First-principles data

According to DFT (PBEsol), anatase-type stannic oxide has an atomic volume of 13.8 Å³ per atom. Experiment gives SnO2 (P42/mnm) a volume of 11.92 Å³/atom (diffraction).
According to DFT (r2SCAN), ordered CsCl0.5Br0.5 [P4/mmm, no. 123] ((001) in-plane biaxial strain of +3%) has an atomic volume of 39.9 Å³ per atom.
At the SevenNet-l3i5 (machine-learned potential) level, Hg7S6Se [R3m, no. 160] shows an atomic volume of 27.6 Å³ per atom.
At the DFT (PBEsol) level, a sheet of ordered Zr0.5Hf0.5SeTe (in the ZrTiSe2Te2 lattice) shows a nearest-neighbor distance averaged over all atoms of 2.706 Å, a z_max − z_min of the atomic positions of 3.487 Å and an average distance from the Hf site to its 6 nearest neighbors of 2.744 Å.
At the DFT (PBE) level, Mg2Cd4ZnHgTe8 [Imm2] (+1% biaxial strain in the (001) plane) shows an atomic volume of 35.2 Å³ per atom.
At the Vashishta (force field) level, 4H-carborundum ((0001) in-plane biaxial strain of -1.5%) shows an atomic volume of 10.1 Å³ per atom. As measured, unstrained SiC (R3m) has a volume of 10.34 Å³/atom (diffraction).
According to DFT (PBEsol), ordered Mg0.5Zn0.5S0.5Se0.5 [P3m1, no. 156] (-0.8% axial strain in the [0001] direction) has an atomic volume of 22.4 Å³ per atom.
According to rev-vdW-DF2, ordered In1.5Al0.5BN3 [Amm2, no. 38] has an atomic volume of 15.2 Å³ per atom.